Calculations on Rb5Cr2S6 in #15 with r2SCAN+rVV10 yield a μ0M of 0.14 T.
Calculations on TlBaUBr6 in #163 with r2SCAN+U yield a μ0M of 0.092 T.
Calculations on LiNp4O12 in P-1 with r2SCAN yield a μ0M of 0.044 T.
With r2SCAN, we obtain for GdScSi in #139 a μ0M of 1.35 T and a spin polarisation at the Fermi level of 59 %.
With r2SCAN+U, we obtain for K4Co(PO4)2 in #12 a μ0M of 0.16 T.
Calculations on Mg2MnGaN4 in Pmn21 with r2SCAN yield a μ0M of 0.25 T.
Calculations on Rb2NaGdF6 in #225 with r2SCAN yield a μ0M of 0.46 T.
Calculations on Ag2Cu3F8 in #12 with r2SCAN yield a μ0M of 0.20 T.
Calculations on Sr3US7 in #44 with r2SCAN+rVV10 yield a μ0M of 0.085 T.
With r2SCAN, we obtain for AcMgPuO6 in #149 a μ0M of 0.086 T.
Calculations on NaYb2TaO6 in #31 with r2SCAN yield a μ0M of 0.17 T.
Calculations on Y6AlTe2 in #189 with r2SCAN+rVV10 yield a μ0M of 0.13 T and a spin polarisation at the Fermi level of -32 %.
Calculations on Eu2SnO4 in #55 with r2SCAN yield a μ0M of 1.59 T and a spin polarisation at the Fermi level of 92 %.
Calculations on UAuSb2 in #129 with r2SCAN yield a μ0M of 0.31 T and a spin polarisation at the Fermi level of 64 %. As measured, it has a saturation moment per atom of 0.2 μB (1.9 K, spontaneous magnetization).
With r2SCAN, we obtain for Ba5Sb in #12 a μ0M of 0.010 T and a spin polarisation at the Fermi level of -5 %.
Calculations on LaCo2As2 in #139 with r2SCAN yield a μ0M of 0.27 T and a spin polarisation at the Fermi level of -2 %. As measured, it has a saturation moment per atom of 0.2 μB (single crystal, 2 K, magnetization against field).
Calculations on SrNi(SeO4)2 in #148 with r2SCAN+U yield a μ0M of 0.15 T.
With r2SCAN, we obtain for CePuO4 in #166 a μ0M of 0.59 T.
Calculations on Ba4Ir in #43 with r2SCAN yield a μ0M of 0.033 T and a spin polarisation at the Fermi level of 1 %.
Calculations on SrScAs in #139 with r2SCAN+rVV10 yield a μ0M of 0.12 T and a spin polarisation at the Fermi level of 56 %.
With r2SCAN, we obtain for Ti2CrAg in #123 a μ0M of 0.17 T and a spin polarisation at the Fermi level of -19 %.
Calculations on BaBe2CoF8 in C2/m with r2SCAN+U yield a μ0M of 0.22 T.
Calculations on Ni3Rh3Cu in #176 with r2SCAN yield a μ0M of 0.81 T and a spin polarisation at the Fermi level of -73 %.
Calculations on Na5CuF8 in Cmmm with r2SCAN yield a μ0M of 0.12 T.